Within rVV10, C2H6Mg (P21/c) is found to have a mean atomic volume of 9 Å^3/atom.
Within AM05, Rb3ReO4 (rubidium rhenium oxide) (Imm2) (under uniaxial strain of -1.2% in the [001] direction) is found to have a mean atomic volume of 23 Å^3/atom.
Within PBEsol, RhNi6Au (P4/mmm) is found to have a mean atomic volume of 12 Å^3/atom.
Within PET-OMat-S (machine-learned potential), La2PdCuGe2 (P-6m2) is found to have a mean atomic volume of 23 Å^3/atom.
the Cr-Al compound CrAl3 (I4/mmm) was studied in mBEEF, where its mean atomic volume equals 15 Å^3/atom.
Within r²SCAN, Mn3Co4Si (P4/mmm) is found to have a mean atomic volume of 11 Å^3/atom.
W2Si (P-31m) (-2% biaxial strain in the (0001) plane) was studied in PBEsol, where its mean atomic volume equals 17 Å^3/atom.
BeCaO2 (beryllium calcium oxide) (I-42d) (under biaxial strain of +1.5% in the (001) plane) was studied in LDA, where its mean atomic volume equals 10 Å^3/atom.
the La-Pt-Ga compound LaPtGa2 (Cmcm) was studied in PET-MAD-S 1.6 (machine-learned potential), where its mean atomic volume equals 21 Å^3/atom.
Within HSE06, Tl2AgRhCl6 (thallium silver rhodium chloride) (Fm-3m) is found to have a mean atomic volume of 26 Å^3/atom.
Within HISS, the Mg-Pd-Cd compound MgPd5Cd2 (I4/mmm) is found to have a mean atomic volume of 16 Å^3/atom.
Within PBEsol, the Zn-Au-Ga compound ZnAu2Ga (P63/mmc) is found to have a mean atomic volume of 17 Å^3/atom.
Within r²SCAN+D3(BJ), HfTa2Pt2S10 (hafnium tantalum platinum sulfide) (C2/m) (under an applied pressure of 4.5 GPa) is found to have a mean atomic volume of 18 Å^3/atom.
Within PET-OMat-S (machine-learned potential), Nb2TaVSn4Sb4 (I4mm) is found to have a mean atomic volume of 22 Å^3/atom.
Within MACE-MPA-0 (machine-learned potential), the Co-Pd-Ni compound Co5PdNi2 (R3m) (under an applied pressure of 5 GPa) is found to have a mean atomic volume of 11 Å^3/atom.
Within PBEsol, BaYCuS3 (barium yttrium copper sulfide) (Cmcm) is found to have a mean atomic volume of 22 Å^3/atom.
Within PBEsol, Sr3Cr2N8 (strontium chromium nitride) (R-3m) is found to have a mean atomic volume of 14 Å^3/atom.
Within rev-vdW-DF2, PtS2 (platinum sulfide) (R-3m) (under an applied pressure of 4 GPa) is found to have a mean atomic volume of 20 Å^3/atom. As measured, PtS2 (P-3m1) at ambient pressure has a volume of 18.26 Å³/atom (diffraction).
RbLi2YCl6 (rubidium lithium yttrium chloride) (R-3) was studied in PBEsol, where its mean atomic volume equals 28 Å^3/atom.
C14H12N2O4 (P-1) (under biaxial strain of +1.6% in the (001) plane) was studied in r²SCAN+D3(BJ), where its mean atomic volume equals 9 Å^3/atom. Experimentally, unstrained C14H12N2O4 (P-1) has a volume of 9.71 Å³/atom (173 K, diffraction).
Within PET-OMat-S (machine-learned potential), the Ag-Sn compound Ag7Sn2 (P-3m1) is found to have a mean atomic volume of 19 Å^3/atom.
Ni5InAs (P4/mmm) was studied in rMS-RPBEl, where its mean atomic volume equals 13 Å^3/atom.
Within PBEsol, the Ca-Pd-Sn compound CaPdSn2 (Cmcm) (under an applied pressure of 6 GPa) is found to have a mean atomic volume of 21 Å^3/atom.
ordered Si0.5Sn0.5 (P3m1) (under biaxial strain of -0.75% in the (0001) plane) was studied in PET-MAD-S 1.6 (machine-learned potential), where its mean atomic volume equals 27 Å^3/atom.